Na2BiSbO6 [P21/c] by HSE06 -> computed direct gap E_g^dir 1.99 eV
Sr2ScTaO6 [P21/c] by PBE0 -> computed direct gap E_g^dir 5.94 eV, crystallographic density D_x 6.33 g/cm^3, energy relative to competing phases -69 meV atom⁻¹
ScH2Br [Pca21] by r²SCAN -> computed direct gap E_g^dir 1.95 eV
SnNb8O21 [P2/c] by HSE06 -> computed direct gap E_g^dir 2.65 eV, computed band gap including spin-orbit coupling 2.48 eV
RbK₆Li₅Ba₅Zn₆GeF₃₆ [Cm] by r2SCAN0 -> computed direct gap E_g^dir 6.61 eV, crystallographic density D_x 4.54 g/cm^3, energy relative to competing phases 42 meV atom⁻¹
CsSe₃S₃ [P1̄] by HSE06 -> computed direct gap E_g^dir 2.15 eV
GaAs₂O₆ [P6₃] by HSE06 -> computed direct gap E_g^dir 4.28 eV, computed band gap including spin-orbit coupling 4.21 eV
KTl3UO5 [Cm] by r²SCAN -> computed direct gap E_g^dir 1.67 eV
MgWO4 [Cmcm] by r2SCAN+U -> computed direct gap E_g^dir 5.34 eV [expt.: MgWO4 (wolframite, monoclinic, P2/c): band gap 4.06 eV]
ZnAl₂P₂S [Cmc2₁] by HSEsol -> computed direct gap E_g^dir 2.41 eV, crystallographic density D_x 2.96 g/cm^3, energy relative to competing phases 36 meV atom⁻¹
Ge₂MoN₄ [P6̄m2] by HSE06 -> computed direct gap E_g^dir 1.98 eV, computed band gap including spin-orbit coupling 1.24 eV
LiGe3P3 [P4/m] by HSE06 -> computed direct gap E_g^dir 2.00 eV
YBiAl₂O₆ [R3] by HSE06 -> computed direct gap E_g^dir 4.24 eV, computed band gap including spin-orbit coupling 3.69 eV
InGaTe₂ [R3m] by HSE06 -> computed direct gap E_g^dir 0.94 eV, computed band gap including spin-orbit coupling 0.75 eV
K₃ScBr₆ [C2/c] by HSE06 -> computed direct gap E_g^dir 4.79 eV, computed band gap including spin-orbit coupling 4.71 eV
Cd₃I₅ [P3m1] by HSE06 -> computed direct gap E_g^dir 2.94 eV
In2HfSe3 [C2/m] by HSE06 -> computed direct gap E_g^dir 1.19 eV, computed band gap including spin-orbit coupling 0.94 eV
LiBa₄B₃N₆ [Im3̄m] by HSE06 -> computed direct gap E_g^dir 3.72 eV
AgF [P6₃/mmc] by HSE06 -> computed direct gap E_g^dir 2.07 eV [expt.: AgF (Fm-3m): smallest direct gap 4.63 eV (single crystal, direct transition at zone centre)]
DyGaO3 [Pnma] by HSE06 (remark: 4f levels left out) -> computed direct gap E_g^dir 5.80 eV
AlVO₄ [P3₁21] by HSE06 -> computed direct gap E_g^dir 5.25 eV
Tl₄Sr₅O₇ [C2/m] by HSE06 -> computed direct gap E_g^dir 2.93 eV, crystallographic density D_x 6.97 g/cm^3
BiAlO₃ [Pcca] by HSE06 -> computed direct gap E_g^dir 3.54 eV
Cs2Ni(CN)4 [C2/m] by HSE06 -> computed direct gap E_g^dir 5.05 eV
KIn6SbAs4Te2 [P-4m2] by HSE06 -> computed direct gap E_g^dir 0.51 eV, computed band gap including spin-orbit coupling 0.34 eV
NaBC [P6₃/mmc] by HSE06 -> computed direct gap E_g^dir 1.97 eV
Mg₅SeS₄ [R3m] by HSE06+D3 -> computed direct gap E_g^dir 4.16 eV, computed band gap including spin-orbit coupling 3.34 eV
Mg₂Al₂S₅ [P3̄m1] by HSE06 -> computed direct gap E_g^dir 3.16 eV, crystallographic density D_x 2.32 g/cm^3, energy relative to competing phases 25 meV atom⁻¹
Cs4Zn3As2S2 [Pccm] by HSE06+D3 -> computed direct gap E_g^dir 0.20 eV, computed band gap including spin-orbit coupling 0.13 eV, crystallographic density D_x 5.09 g/cm^3, energy relative to competing phases 34 meV atom⁻¹
SnH₆C₂P₂O₆ [P6₃] by optB86b-vdW -> computed direct gap E_g^dir 4.75 eV
Ca₄Ga₂PaTaO₁₂ [P1̄] by HSE06 -> computed direct gap E_g^dir 5.35 eV, computed band gap including spin-orbit coupling 5.06 eV
KBiO₂ [C2/c] by HSE06 -> computed direct gap E_g^dir 2.72 eV